Experiment gives MgO (Fm-3m) a volume of 9.34 Å³/atom (296 K, diffraction). Calculations on MgO (Fm-3m) with PBE+D3(BJ) yield a volume of 9.3 Å3/atom.
Experimentally, CuPd (Pm-3m) has a volume of 13.34 Å³/atom (diffraction). Calculations on L10 CuPd with DFT (LDA) yield a volume of 12.6 Å3/atom.
Measurements on WIr (Pmma) find a volume of 14.78 Å³/atom (diffraction). With SevenNet-0 (machine-learned potential), we obtain for B19 WIr a volume of 15.2 Å3/atom.
Calculations on trigonal C3 Ti2 Zr1 (P-3m1) with PET-MAD-S 1.6 (machine-learned potential) yield a volume of 11.2 Å3/atom.
When LiF (Fm-3m) at ambient pressure is measured, the volume is 8.17 Å³/atom (diffraction). With r2SCAN+D3(BJ), we obtain for rock-salt lithium fluoride (at a pressure of 15 GPa) a volume of 7.0 Å3/atom.
Calculations on tetragonal B3 N2 P1 (I-4m2) ((100) plane strained biaxially by -1%) with DFT (PBEsol) yield a volume of 7.5 Å3/atom.
As measured, unstrained GaAs (F-43m) has a volume of 22.59 Å³/atom (diffraction). With DFT (PBE), we obtain for ZB gallium(III) arsenide ((001) plane strained biaxially by +1.5%) a volume of 24.1 Å3/atom.
Measurements on BAs (F-43m) find a volume of 13.63 Å³/atom (diffraction). Calculations on cubic boron arsenide with DFT (PBEsol) yield a volume of 13.7 Å3/atom.
With PET-OMAD-S (machine-learned potential), we obtain for tetragonal Al1 As3 Ga2 (I-4m2) a volume of 22.8 Å3/atom.
With DFT (r2SCAN), we obtain for HgCdSeTe (Pmm2) a volume of 32.2 Å3/atom.
With DFT (PBEsol), we obtain for tetragonal Cu2 Lu1 Si2 (I4/mmm) a volume of 14.8 Å3/atom.
With PET-OMAD-S (machine-learned potential), we obtain for cubic K1 Na1 (Pm-3m) a volume of 52.4 Å3/atom.
As measured, TiC (Fm-3m) has a volume of 10.13 Å³/atom (diffraction). Calculations on rock-salt TiC (Fm-3m) with DFT (PBEsol) yield a volume of 9.9 Å3/atom.
Measurements on Li2CN2 (I4/mmm) find a volume of 11.78 Å³/atom (diffraction). Calculations on tetragonal lithium carbodiimide (I4/mmm) with WC yield a volume of 12.2 Å3/atom.
With PET-MAD-S 1.6+D3(BJ) (machine-learned potential), we obtain for orthorhombic F3 Li1 Na2 (Immm) a volume of 10.6 Å3/atom.
With DFT (LDA), we obtain for half-Heusler MgPdSb (F-43m) a volume of 19.9 Å3/atom.
With DFT (PBEsol), we obtain for hexagonal Al1 Cu3 (P-6m2) a volume of 12.2 Å3/atom.
With SCAN, we obtain for trigonal Al1 Ga1 P2 (P3m1) (at a pressure of 2 GPa) a volume of 20.1 Å3/atom.
With PET-OMAD-S (machine-learned potential), we obtain for rhombohedral C2 V1 Zr1 (R-3m) a volume of 10.6 Å3/atom.
Calculations on tetragonal Cd1 Se2 Sn1 (P-4m2) with DFT (r2SCAN) yield a volume of 33.3 Å3/atom.
Measurements on TaNi2Ga (Fm-3m) find a volume of 13.05 Å³/atom (diffraction). With DFT (PBEsol), we obtain for Heusler TaNi2Ga a volume of 12.9 Å3/atom.
Experimentally, YPt2 (Fd-3m) has a volume of 18.12 Å³/atom (diffraction). With DFT (PBE), we obtain for YPt2 (Fd-3m) a volume of 18.9 Å3/atom.
Experimentally, unstrained CeO2 (Fm-3m) has a volume of 13.18 Å³/atom (298 K, diffraction). Calculations on fluorite cerium(IV) oxide (ε_[111] = +1%, uniaxial) with LAK yield a volume of 13.8 Å3/atom.
Calculations on orthorhombic C1 Si1 Ta2 (Pmm2) with DFT (LDA) yield a volume of 14.0 Å3/atom.